{"formula": "K5H4F", "sg": "C2/m", "xc": "r²SCAN", "remark": "doubtful", "effective mass of electrons [mₑ]": 0.67}
{"formula": "YAl5", "sg": "P4/mmm", "xc": "r2SCAN+SOC", "formation energy from the elements [eV atom⁻¹]": -0.1}
{"formula": "InO", "sg": "I4/mmm", "case": "+2% (001) biaxial strain", "xc": "r²SCAN", "average volume per atom [Å³ per atom]": 19}
{"formula": "W2V2CN", "sg": "I-4m2", "xc": "GGA-PBEsol", "compression modulus [GPa]": 289}
{"formula": "YInOSe2", "sg": "P4/nmm", "xc": "r²SCAN", "crystallographic density Dx [g/cm³]": 5.908, "mean distance to the closest neighbouring atom [angstrom]": 2.459, "unit-cell edge length a [angstrom]": 3.967, "unit-cell edge length c [angstrom]": 13.49, "average of the 4 shortest interatomic distances from the Y site [angstrom]": 2.263}
{"formula": "AlCdScO4", "sg": "R3m", "case": "with the lattice vectors of ScZnAlO4", "xc": "HSE", "theoretical Eg^dir [eV]": 4.235}
{"formula": "AgNiIn3", "sg": "P3m1", "xc": "r2SCAN+rVV10", "D(E) averaged from about 0.2 eV below to about 0.2 eV above EF [states/eV per atom]": 0.223}
{"formula": "PdSbSe", "sg": "Pmn21", "xc": "r²SCAN", "total EPC strength λ": 0.426, "electronic MFP λe (T = 300 K) [nm]": 6.630}
{"formula": "BeSnSeTe", "sg": "P63mc", "xc": "MACE-MPA-0 (machine-learned potential)", "remark": "doubtful: it includes the strain energy of another functional's geometry", "formation energy from the elements [eV atom⁻¹]": -0.3}
{"formula": "GaCo2Fe", "sg": "Fm-3m", "case": "+0.75% axial strain in the [111] direction", "measured": "unstrained GaCo2Fe (Fm-3m): band gap 0 eV (metallic, no gap)", "xc": "SCAN+rVV10", "theoretical band gap Eg [eV]": 0.0}
{"formula": "Mg3CdZn2Se6", "sg": "P1", "xc": "GGA-PBEsol", "formation energy from the elements [eV atom⁻¹]": -0.9}
{"formula": "Cu2LuLaO2Se2", "sg": "P4mm", "case": "-2.4% axial strain in the [100] direction", "xc": "r2SCAN+D4", "average volume per atom [Å³ per atom]": 17}
{"formula": "Mo5Sc", "sg": "C2/m", "case": "+1.5% (001) biaxial strain", "xc": "SevenNet-0 (machine-learned potential)", "remark": "without LO-TO splitting", "highest-frequency Γ mode without LO–TO splitting [cm-1]": 233}
{"formula": "RhAgS2", "sg": "R-3m", "xc": "r²SCAN", "directional harmonic mean hole mass ⟨1/mh*⟩⁻¹ [mₑ]": 0.924}
{"formula": "SnTiS4", "sg": "P-3m1", "case": "+2.25% (0001) biaxial strain", "xc": "PBEsol+DMFT", "maximum long-time d-shell magnetic moment in the paramagnetic phase [μ_B]": 0.015, "maximum instantaneous local moment of a d shell [μ_B]": 1.412}
{"formula": "Al5Ga3As4Sb4", "sg": "R3m", "xc": "r2SCAN-L", "remark": "doubtful: it includes the strain energy of another functional's geometry", "formation energy from the elements [eV atom⁻¹]": -0.3}